Computed values

## orthorhombic cesium lead bromide (Pnma), r2SCAN+rVV10 optimized structure
r2SCAN+rVV10 with independent particles and HSE06's gap, where absorption reaches 1 per μm results
computed optical gap E_opt: 2.73 eV

## Tl2TeBr6 (P4/mnc), on the r2SCAN+rVV10 structure
r2SCAN+rVV10 with independent particles and HSE06's gap, where absorption reaches 1 per μm results
remark: by direct transitions alone, 0.21 eV above the indirect gap
computed optical gap E_opt: 2.84 eV
lab value: optical gap 2.06 eV (optical)

## Li2SiO3 (Cmc21), on the r2SCAN structure
r2SCAN with independent particles and HSE06's gap, where absorption reaches 1 per μm results
remark: by direct transitions alone, 0.64 eV above the indirect gap
computed optical gap E_opt: 7.82 eV

## Ba2ZrS4 (I4/mmm), on the r2SCAN+rVV10 structure
G0W0 and the Wannier-Mott model, for the lowest exciton, which may be dark or indirect results
remark: estimated for the indirect exciton, with the direct one at 1.90 eV, and with the binding by the Wannier–Mott model
computed optical gap E_opt: 1.71 eV

## BaCuTeF (P4/nmm), based on the r2SCAN crystal structure
r2SCAN with independent particles and HSE06's gap, where absorption reaches 1 per μm results
computed optical gap E_opt: 2.65 eV
lab value: band gap 2.3 eV (298 K, bulk sample)

## Cs2AgBiBr6 (Fm-3m), on the r2SCAN+rVV10 structure
r2SCAN+rVV10 with independent particles and HSE06's gap, where absorption reaches 1 per μm results
remark: by direct transitions alone, 1.13 eV above the indirect gap
computed optical gap E_opt: 3.20 eV
lab value: band gap 1.95 eV (double perovskite, single crystal, indirect)

## paratellurite (tellurium dioxide), based on the r2SCAN crystal structure
G0W0 and the Bethe-Salpeter equation, for the lowest exciton, which may be dark or indirect results
computed optical gap E_opt: 4.10 eV
lab value: optical gap 3.69 eV (from a Tauc plot for an indirect gap, at room temperature, by diffuse reflectance, on a powder)

## rock-salt lithium bromide, based on the r2SCAN crystal structure
r2SCAN with independent particles and G0W0's gap, where absorption reaches 1 per μm results
computed optical gap E_opt: 7.77 eV
lab value: band gap 7.95 eV (NaCl structure)